Task: estimate the DFT (r2SCAN) result for HgBe₂Te₃ (space group Fdd2, no. 43).
Answer: shear modulus 29 GPa and Young's modulus 73 GPa

Q: What does r²SCAN+rVV10 give for CsNa₃Ga₄Sb₁₆ (space group P2₁/m, no. 11)?
A: The shear modulus is 17 GPa and the Young's modulus is 41 GPa.

Q: What does DFT (r2SCAN) give for Y₂Sc₄SiS₅ (space group C2/m, no. 12)?
A: The shear modulus is 59 GPa and the Young's modulus is 147 GPa.

Task: estimate the DFT (r2SCAN) result for KTeOF₃ (space group P2₁, no. 4).
Answer: shear modulus 7 GPa and Young's modulus 19 GPa

Q: What does r²SCAN+U give for CsTlTi₄V₆O₂₄ (space group P2₁, no. 4)?
A: The shear modulus is 44 GPa and the Young's modulus is 111 GPa.

Q: What does DFT (r2SCAN) give for Li₂HgGeSe₄ (space group P4̄2m, no. 111)?
A: The shear modulus is 15 GPa and the Young's modulus is 39 GPa.

Q: What does r²SCAN+U give for melanotekite (Pb₂Fe₂Si₂O₉)?
A: The shear modulus is 53 GPa and the Young's modulus is 133 GPa.

Task: estimate the r²SCAN+rVV10 result for yttrium(III) sulfide (space group Fddd, no. 70).
Answer: shear modulus 33 GPa and Young's modulus 82 GPa

Q: What does DFT (r2SCAN) give for tantalum disilicide (space group Fddd, no. 70)?
A: The shear modulus is 127 GPa and the Young's modulus is 307 GPa.
As measured, TaSi2 (P6222) has a Young's modulus of 337 GPa (293 K). As measured, TaSi2 (P6422) has a shear modulus of 151 GPa (295 K, resonant ultrasound spectroscopy).

Q: What does DFT (PBEsol) give for indium(I) sulfide (space group P3̄m1, no. 164)?
A: The shear modulus is 12 GPa and the Young's modulus is 31 GPa.

Q: What does DFT (PBEsol) give for ScPt₄Sn₅ (space group P6̄m2, no. 187)?
A: The shear modulus is 34 GPa and the Young's modulus is 94 GPa.

Q: What does DFT (r2SCAN) give for Cu₆Sn₄Si₆P₁₂S (space group I4̄3m, no. 217)?
A: The shear modulus is 34 GPa and the Young's modulus is 90 GPa.

Q: What does r²SCAN+rVV10 give for Ti(TeO₃)₂ (space group P2₁, no. 4)?
A: The shear modulus is 33 GPa and the Young's modulus is 81 GPa.

Q: What does r²SCAN+U give for PrCuO₃ (space group R3̄c, no. 167)?
A: The shear modulus is 87 GPa and the Young's modulus is 224 GPa.

Task: estimate the r²SCAN+rVV10 result for zinc-blende cadmium sulphide.
Answer: shear modulus 16 GPa and Young's modulus 44 GPa
Experimentally, CdS (P63mc) has a Young's modulus of 42 GPa. Experimentally, CdS (hexagonal, P63mc) has a shear modulus of 15 GPa (polycrystal, 293 K).

Task: estimate the r²SCAN+rVV10 result for Ca₂SnGeTe₄ (space group Pm, no. 6).
Answer: shear modulus 20 GPa and Young's modulus 50 GPa